First-principles data

formula	symmetry	case	functional	remark	result	observed
CdCN<sub>2</sub>	I-42d, #122	-	DFT-HSE06	-	wavenumber of the lowest-lying optical phonon at the Brillouin zone centre (negative if imaginary) 32.98 cm^-1	-
Y3ScO	Pm-3m	-	SG4	without LO-TO splitting	top zone-centre optical mode 321 cm^-1	-
wurtzite BeO	-	-	DFT-r2SCAN	-	K<sub>0</sub> 221 GPa	bulk modulus = 222.83 GPa (wurtzite, 298 K, isothermal, Hill average from single-crystal constants, ultrasonic pulse)
Ga<sub>3</sub>AlPSb<sub>3</sub>	R3m, #160	-	mBEEF	-	calculated band gap 0.00 eV	-
NaLi<sub>3</sub>Be<sub>2</sub>S<sub>4</sub>	Cm, #8	-	DFT-HSE06	doubtful: it includes the strain energy of another functional's geometry	alloy formation enthalpy from the Ibam parent compounds Na<sub>2</sub>BeS<sub>2</sub> and Li<sub>2</sub>BeS<sub>2</sub> 16.72 meV per atom	-
SrTiCl<sub>6</sub>	R-3m, #166	-	DFT-r2SCAN	-	mean atomic volume 32.7 A^3/atom	-
LuScAu<sub>2</sub>O<sub>6</sub>	P2/m, #10	-	DFT-r2SCAN	doubtful	harmonic mean of the directional hole effective masses 0.934 m₀	-
Sr<sub>3</sub>S<sub>2</sub>Te	P-3m1, #164	-	PBEsol+D3(BJ)	-	mean atomic volume 28.4 A^3/atom	-
Li<sub>4</sub>Te<sub>3</sub>S	P1, #1	-	DFT-PBEsol	-	formation enthalpy -0.75 eV atom⁻¹	-
Ti<sub>2</sub>MoAl	P4/mmm, #123	-	DFT-PBEsol	-	⟨ρλ⟩ (orientational average) 11.81 10⁻¹⁶ Ω m²; in-plane ρ<sub>0</sub> × λ (⊥ c) 10.47 10⁻¹⁶ Ω m²; out-of-plane (c-axis) ρλ product 15.90 10⁻¹⁶ Ω m²; Hill-averaged Poisson ratio 0.314; longitudinal wave speed c<sub>L</sub> in a polycrystal 6.280 km s⁻¹; speed of sound (shear waves, polycrystal) 3.270 km s⁻¹	-
K<sub>2</sub>ZnGeCl<sub>6</sub>	R3, #146	+3% biaxial strain in the (10-10) plane	DFT-HSE06	-	wavenumber of the lowest-lying optical phonon at the Brillouin zone centre (negative if imaginary) 32.03 cm^-1	-
Li<sub>2</sub>TlAsBr<sub>6</sub>	R-3, #148	-	DFT (LDA)	-	mean atomic volume 27.8 A^3/atom	-
Ca4Zr3PbO12	Im-3m	-	DFT-PBEsol	without LO-TO splitting	top zone-centre optical mode 840 cm^-1	-
SrCa3Ge4	Cm	+1% uniaxial strain along [100]	PET-OMAD-S (machine-learned potential)	-	wavenumber of the lowest-lying optical phonon at the Brillouin zone centre (negative if imaginary) 81.45 cm^-1	-
Ti<sub>3</sub>HfC<sub>3</sub>N	Amm2, #38	-	SevenNet-l3i5 (machine-learned potential)	without LO-TO splitting	top zone-centre optical mode 753 cm^-1	-
Ga<sub>2</sub>AlAsS<sub>3</sub>	Cm, #8	-	DFT-PBEsol	doubtful	low-frequency dielectric constant 10.4	-
Ba2SH2	I4/mmm	-	DFT-r2SCAN	-	mean atomic volume 22.9 A^3/atom	-
K<sub>4</sub>Se<sub>3</sub>S	P3m1, #156	-	DFT-PBEsol	-	formation enthalpy -0.92 eV atom⁻¹	-
InAlO<sub>3</sub>	P2<sub>1</sub>/m, #11	-	DFT-HSE06	-	calculated band gap 4.20 eV	-
RuAgZn<sub>2</sub>	P4/mmm, #123	-	DFT-HSE06	-	formation enthalpy -0.07 eV atom⁻¹	-
Nb<sub>2</sub>InC MAX phase	-	-	DFT-HSE06	-	calculated band gap 0.00 eV	band gap = 0 eV (a metal, no gap)
K<sub>4</sub>AuBr<sub>2</sub>Cl	P2/m, #10	-	DFT-PBEsol	-	K<sub>0</sub> 15 GPa	-
dehydroxylated pyrophyllite (Al<sub>2</sub>Si<sub>4</sub>O<sub>11</sub>)	-	-0.75% uniaxial strain along [010]	HSE06+D3(BJ)	-	wavenumber of the lowest-lying optical phonon at the Brillouin zone centre (negative if imaginary) 70.64 cm^-1	-
Rh2ZnIn	P4/mmm	-1% biaxial strain in the (110) plane	DFT-PBEsol	-	electronic DOS in a window of about ±0.2 eV centered on the Fermi energy 0.318 states/eV per atom; average band velocity magnitude at E<sub>F</sub> 6.138 10⁵ m/s; energy relative to the unstrained structure 3.259 meV per atom; mean in-plane normal stress in the tension-positive convention -3.644 GPa	-
BeZn<sub>3</sub>S<sub>2</sub>Se<sub>2</sub>	Cmm2, #35	+1% biaxial strain in the (001) plane	PET-OMat-S (machine-learned potential)	-	mean atomic volume 20.4 A^3/atom	-
Mg<sub>3</sub>GaN<sub>3</sub>	P4/mmm, #123	-	TPSS	-	calculated band gap 0.00 eV	-
SrGaAlSe₄	P4/nbm	-	PBEsol+D3(BJ)	-	mean atomic volume 24.7 A^3/atom	-
Cs<sub>2</sub>K<sub>3</sub>ClI<sub>4</sub>	Immm, #71	-	DFT-PBEsol	-	effective mass of electrons 0.35 m₀	-
TaNi<sub>4</sub>	I4/m, #87	-	EAM (force field)	-	mean atomic volume 11.7 A^3/atom	-
CuInSnS4	I-4	-	DFT-r2SCAN	without LO-TO splitting	top zone-centre optical mode 339 cm^-1	CuInSnS4 (alloy, Fd-3m): highest zone-centre phonon = 353 cm⁻¹ (Raman)
Cd<sub>2</sub>PtAg	P4/mmm, #123	on the lattice of Mg2PtAg	DFT-r2SCAN	-	calculated band gap 0.00 eV	-
SrAl<sub>2</sub>O<sub>4</sub>	Pnma, #62	-	DFT-PBEsol	-	formation enthalpy -2.99 eV atom⁻¹	SrAl2O4 (P21): formation enthalpy = -2338.9 kJ/mol, or -3.463 eV/atom (298 K)